Computed values

Formula & Symmetry & Case & Method & Remark & Workfunction [eV] & experiment \\
\hline
Heusler LuAu$_2$In & - & (110) face, 4.9 Å slab & r2SCAN meta-GGA & - & 4.13 & - \\
TiNbGe2Si2 & C2 & (100) surface, 4.3 Å film & r2SCAN meta-GGA & - & 4.36 & - \\
NbFeSb & F-43m & (110) surface, 4.2 Å film & PBEsol+U & doubtful & 4.17 & - \\
B1 titanium(IV) carbide & - & (001) face, 17.2 Å slab & DFT (PBEsol) & - & 4.60 & work function = 3.8 eV ((001) face, experiment quoted from Oshima et al.) \\
PtS & P42/mmc & (101) surface, 6.0 Å film & r2SCAN meta-GGA & - & 5.77 & - \\
MnNiAs & F$\bar{4}$3m & (110) face, 4.0 Å slab & r2SCAN meta-GGA & - & 4.35 & - \\
TiSnS$_4$ & P2/m & nanosheet, 2-layer stack & DFT-LDA & - & 6.35 & - \\
Ti$_3$MoN$_2$ & Imm2 & (100) face, 6.2 Å slab & r2SCAN meta-GGA & - & 3.65 & - \\
Sn$_3$Ge$_3$H$_2$ & - & nanosheet & DFT (PBEsol) & - & 4.32 & - \\
Ni$_2$SbTe$_2$ & P6$_3$/mmc & nanosheet, 1-layer-thick film & DFT-LDA & - & 4.79 & - \\
rock-salt indium mononitride & Fm$\bar{3}$m & (001) face, 14.0 Å slab & r2SCAN meta-GGA & - & 4.28 & - \\
Sn2SeTe & C2/m & (100) surface, 21.3 Å film & HSE06 hybrid DFT & doubtful: the step to a band edge, which was taken from another method's bands, may not hold here & 4.04 & - \\
Zr$_2$InC MAX phase & - & (11$\bar{2}$0) face, 8.3 Å slab & DFT (PBEsol) & - & 3.14 & - \\
SnGeH & - & sheet & DFT (PBE) & doubtful & 4.33 & - \\
WMoS$_4$ & - & Bi$_{\mathrm{Mo}}$ in a sheet, 16.7% Bi doping & DFT (PBEsol) & - & 5.51 & - \\
OsSbSe & P21/c & (001) surface, 8.8 Å film & HSEsol & - & 4.93 & - \\
hcp elemental lead & P6$_3$/mmc & (10$\bar{1}$0) face, 14.9 Å slab & DFT-LDA & - & 3.77 & Pb (Fm-3m): work function = 4.14 eV (photoelectric) \\
γ-CuTi-type TiAg & - & (110) face, 8.1 Å slab & DFT-LDA & - & 4.24 & - \\
WMoGe$_2$Si$_2$ & C2/m & (100) face, 4.0 Å slab & DFT (PBEsol) & - & 4.50 & - \\
In6Al & C2/m & (100) surface, 11.7 Å film & DFT-LDA & - & 4.12 & - \\
W2B & I4/mcm & (101) surface, 3.6 Å film & DFT (PBE) & - & 4.04 & - \\
ZrVN$_2$ & R$\bar{3}$m & (10$\bar{1}$0) face, 5.4 Å slab & DFT-LDA & - & 3.59 & - \\
delta′-NbN & P63/mmc & (10-10) surface, 10.2 Å film & DFT (PBEsol) & - & 3.77 & NbN (phase not stated): work function = 3.92 eV \\
Pb$_6$S$_5$Se & C2/m & (010) face, 6.3 Å slab & RPBE & doubtful: the k-mesh, or the interpolation on it, may be too coarse & 4.00 & - \\